First-principles data

formula	space group	case	functional	remark	formation energy [eV per atom]	experimental value
indium selenide chloride (InSeCl)	No. 59	-	MACE-MPA-0+D3(BJ) (machine-learned potential)	-	-0.88	-
AgAl3P2Se2	No. 115	-	PBEsol+D3(BJ)	doubtful: it includes the strain energy of another functional's geometry	-0.47	-
Sc2LiCu2	No. 139	-	HSE06	-	-0.10	-
Sn4Zn4Te3Se5	No. 35	ordered Cmm2 structure with 58% unlike-atom pairs	MACE-MPA-0 (machine-learned potential)	doubtful: it includes the strain energy of another functional's geometry	-0.39	-
SnIn2Se2Te2	No. 119	-	r2SCAN	-	-0.34	-
NbW2Mo3Co7	No. 160	-	r2SCAN	-	0.06	-
SrAg3Al2	No. 191	-	r2SCAN+SOC	-	-0.23	-
HfRh5	No. 65	-	r2SCAN	-	-0.51	-
Zr3Ti3Sn2Ga	No. 189	-	r2SCAN-L	doubtful: it includes the strain energy of another functional's geometry	-0.49	-
La4GeTeSe2	No. 139	-	HSE06	doubtful: it includes the strain energy of another functional's geometry	-1.86	-
La5Sb3	P63/mcm	-	PBEsol	-	-1.02	formation enthalpy -853.7 kJ/mol (300 K, direct-reaction isoperibol calorimetry)
InAl2P2Sb	No. 8	-	PET-OMAD-S (machine-learned potential)	-	-0.30	-